Simulation summary

PET-OMAD-S (machine-learned potential) predicts that Ta₃W₂C₅ [I4/mmm] ((001) in-plane biaxial strain of -1.6%) has an energy relative to the unstrained cell of 13.07 meV/atom and a mean in-plane stress, positive in tension of -12.78 GPa. SevenNet-0 (machine-learned potential) gives CoCuC₂ [Amm2] (pressure: 4.5 GPa) (remark: doubtful: it relaxed to a cell whose proportions differ from the given one's by over 8%) a volume of 7.5 Å³/atom. DFT-LDA predicts that ordered Zr₀.₅Ti₀.₅O₂ [P2₁2₁2] ((010) in-plane biaxial strain of -1%) has a computed smallest direct gap of 2.619 eV. As measured, unstrained Zr0.5Ti0.5O2 (alloy, Pbcn) has a band gap of 3.65 eV (diffuse reflectance at room temperature). PBE+D3(BJ) predicts that ordered InTe₀.₅Se₀.₂₅S₀.₂₅ [P3m1] ((0001) in-plane biaxial strain of +1.5%) has a volume of 31.7 Å³/atom.